DFT results

Crystal	Symmetry	Case	Method	Cell volume per atom [Å³/atom]	experiment
SrCd2N2	P-3m1	-	HSE06	16.6	-
manganese monoboride (MnB)	I4$_{1}$/amd	-	PET-OMat-S (machine-learned potential)	8.3	MnB (Pnma): volume 8.59 Å³/atom (300 K, diffraction)
As1 Ga5 In1 Sb5	P3m1	under uniaxial strain of +1.2% in the [0001] direction	r2SCAN	29.0	-
In2 Pd6 Sc1	P$\bar{6}$2m	-	r²SCAN+rVV10	16.4	-
Pb2 S3 Sn2 Te1	Cm	-	SevenNet-0 (machine-learned potential)	28.2	-
MgHg7S4Se4	P3m1	+2.4% biaxial strain in the (11-20) plane	r2SCAN	28.0	-
Nb1 Rh5	Cmmm	(010) in-plane biaxial strain of -2.4%	MACE-MPA-0 (machine-learned potential)	14.4	-
As2 Co1 Rh1	Pmn2$_{1}$	-	mBEEF	14.0	-
YScAlIn3Te6	P1	-	r2SCAN	32.2	-
Pt1 Rh5 Ta1 Ti1	Pmm2	-	r2SCAN	14.3	-
B20 iron monosilicide	-	-	PBEsol	10.7	-
As4 Hg1 Mg4 Zn1	P3m1	under uniaxial strain of -1.5% in the [0001] direction	PET-MAD-S 1.6+D3(BJ) (machine-learned potential)	20.3	-
Au1 Ga12 Pt1 Sr2	I4/mmm	(100) in-plane biaxial strain of +3%	PBEsol	20.1	-
Pb5 S1 Se2 Te2	R$\bar{3}$m	29% unlike-species pairs, R$\bar{3}$m ordering	PBEsol	29.7	-
Mg6Ag2Ga	P-3m1	-	SOGGA	19.1	-
Al1 Ga1 H2 Pb2 Sn2	P3m1	-	r2SCAN	21.5	-